Computed values

tetragonal CaMoO₄ [I4₁/amd, #141], (110) facet, 10.4-Å-thick slab
functional: HSE06
theoretical band gap: 5.29 eV
observed: bulk CaMoO4 (I41/a): band gap = 3.87 eV (powder, optical band gap)

rhombohedral KIrS₂ [R3̄m, #166], (112̄0) facet, 7.4-Å-thick slab
functional: HSEsol
theoretical band gap: 1.37 eV

YRhZn, (101̄0)-oriented film, ca. 12 Å thick, in the ordered crystal's own setting, outermost Rh sites occupied by Co
functional: BEEF-vdW
theoretical band gap: 0.00 eV

PtPd3 [P-6m2]
functional: HSEsol
theoretical band gap: 0.00 eV

CaRh2GeP [I4mm], (100) surface, 8.0 Å film
functional: HSE06
theoretical band gap: 0.00 eV

tetragonal Cu₂BiO₄ [I4₁/a, #88]
functional: LDA
theoretical band gap: 0.00 eV

orthorhombic Ba₂LiAg₃In₂Ge₂ [Pmm2, #25]
functional: r2SCAN
theoretical band gap: 0.00 eV

K2AgCoH6 [P-3m1], (11-20) surface, 8.4 Å film
functional: HSE06
theoretical band gap: 3.00 eV

cubic MgLaCdIn [F4̄3m, #216]
functional: HSE06
theoretical band gap: 0.00 eV

monoclinic Y₃Sc₂AlN₆ [C2/m, #12], (010) facet, 4.9-Å-thick slab
functional: r2SCAN
theoretical band gap: 0.00 eV

tetragonal RuPt [P4/nmm, #129]
functional: PBEsol+DMFT
theoretical band gap: 0.00 eV

monoclinic SrCaAu₃Ag [C2, #5]
functional: r2SCAN
theoretical band gap: 0.00 eV